According to DFT (PBEsol), Na2CuP (Cmcm) has a theoretical band gap of 0.6 eV.
According to HSEsol, cubic SrTiO3 (Pm-3m) (+2% uniaxial strain along [110], other dimensions held) has a theoretical smallest direct gap of 3.519 eV. Experiment gives unstrained SrTiO3 (cubic perovskite, Pm-3m) a smallest direct gap of 3.77 eV (single crystal, 300 K, spectroscopic ellipsometry).
According to DFT (LDA), YBiO2Te (I4mm) has a theoretical smallest direct gap of 1.243 eV.
At the WC level, TaMoGe2Si2 (Cm) shows a density of states at the Fermi level of 0.274 states/eV per atom.
At the PET-MAD-S 1.6 (machine-learned potential) level, InGaAlN3 (P3m1, no. 156) shows an elastic constant C44 of 68.89 GPa, a Poisson's ratio (Hill average) of 0.292, a Vickers hardness (empirical estimate) of 12.96 GPa, a longitudinal speed of sound in a polycrystal of 7.181 km/s, a transverse speed of sound in a polycrystal of 3.894 km/s and an elastic Debye temperature of 558.9 K.
According to DFT (PBE), Li2MnF6 (P-31c, no. 163) ([0001] axis strained uniaxially by +4.5%) has a largest spin moment on one atom of 2.720 μB, an energy relative to the unstrained cell of 2.641 meV/atom and a uniaxial stress, positive in tension of 2.273 GPa.
According to WC, HfZr4Ti3Si8 (Pm, no. 6) has a density of states within about 0.4 eV of the Fermi level of 0.363 states/eV per atom.
According to DFT (r2SCAN), TlMnTaO4 (P4_322, no. 95) has a net magnetic moment of 0.0 μB/atom.
According to PET-OMAD-S (machine-learned potential), HfW3C2 (P63/mmc) (remark: doubtful: the cell is unstable against strain in DFT) has a bulk modulus of 235 GPa.
According to DFT (PBEsol), ThMn2Si2 (I4/mmm) (remark: not the ground state) has a formation energy of -0.6 eV/atom.
At the HSE06@PBE level, Cd3ZnSe4 (P2_1, no. 4) (uniaxial strain ∥ [001]: +1.5%, transverse dimensions constant) shows a theoretical band gap of 1.5 eV.
At the DFT (r2SCAN) level, PdNi (R-3m) shows a density of states within about 0.2 eV of the Fermi level of 0.605 states/eV per atom, a mean Fermi velocity of 4.822 10⁵ m/s, a spin polarisation near the Fermi level of -52.33 % and a largest spin moment on one atom of 0.962 μB.